Computed values

InGaBN3 (Imm2) / LDA / volume 10.3 Å³/atom
B2 CoAl (Pm-3m), +1.5% biaxial strain in the (111) plane / EAM (force field) / energy relative to the unstrained cell 4.249 meV/atom / mean in-plane stress, positive in tension 3.320 GPa
CsAu (Pm-3m), +2.4% biaxial strain in the (110) plane, other dimensions held / SevenNet-0+D3(BJ) (machine-learned potential) / energy relative to the unstrained cell 4.431 meV/atom / mean in-plane stress, positive in tension 0.710 GPa
CaC<sub>2</sub>-I (I4/mmm, tetragonal), -1.5% uniaxial strain along [110] / PBEsol+D3 / energy relative to the unstrained cell 1.238 meV/atom / uniaxial stress, positive in tension -1.796 GPa
hcp Ti / PBEsol (remark: without LO-TO splitting) / highest zone-center phonon frequency 193 cm-1
TaMo2N3 (P-62m) / PBEsol (remark: without LO-TO splitting) / highest zone-center phonon frequency 603 cm-1
PtS (P42/mmc), -1.5% uniaxial strain along [001] / GFN1-xTB (tight binding) (remark: doubtful: it relaxed to a cell whose proportions differ from the given one's by over 8%) / volume 18.7 Å³/atom; vs experiment: unstrained PtS (P42/mmc): volume = 18.36 Å³/atom (diffraction)
hexagonal close-packed Lu, +2% biaxial strain in the (0001) plane / PBEsol / theoretical band gap 0.00 eV; vs experiment: unstrained Lu (P63/mmc): band gap = 0 eV (a metal, no gap)